Computed values

Formula, Space group, System, experiment, Theory, Remark, Result
ordered MoS1.5Se0.5, P3m1, -, "MoS1.5Se0.5 (alloy, P63/mmc): optical gap = 1.79 eV (1 layer, photoluminescence)", PBE0@PBE, -, calculated electronic band gap 1.83 eV
MoSe2, -, "freestanding sheet, keeping the MoS2 lattice", -, PET-MAD-S 1.6+D3(BJ) (machine-learned potential), without LO-TO splitting, highest optical phonon frequency at Γ 367 cm⁻¹
ordered AuIn0.5Ga0.5O2, C2/m, uniaxially strained by -2% along [001], -, rVV10+SOC, -, density of electronic states g(E) within roughly 0.2 eV on either side of the Fermi level 0.145 states/eV per atom
L12 Fe3Ni, Pm-3m, -, -, WC, -, magnetization M 2.03 μ_B/atom
HfWTi2C4, C2/m, -, -, SevenNet-0 (machine-learned potential), -, softest optical mode frequency at q = 0 (negative if unstable) 84.02 cm⁻¹
CuAu-ordered GaP0.5As0.5, P-4m2, keeping the Al2PAs lattice, "GaP0.5As0.5 (alloy, F-43m): smallest direct gap = 2.04 eV (polycrystal, 1e+17 carriers per cm³, 300 K, electroreflectance)", rSCAN, -, calculated lowest direct band-gap energy E_dir 1.328 eV
Bi2Te3, -, "sheet, +1% biaxial strain in its plane", -, HSE06@PBE, -, calculated lowest direct band-gap energy E_dir 1.712 eV
GaN, -, +2% (0001) biaxial strain, unstrained GaN (P63mc): volume = 11.52 Å³/atom (diffraction), GFN1-xTB (tight binding), -, cell volume per atom 13.4 Å³/atom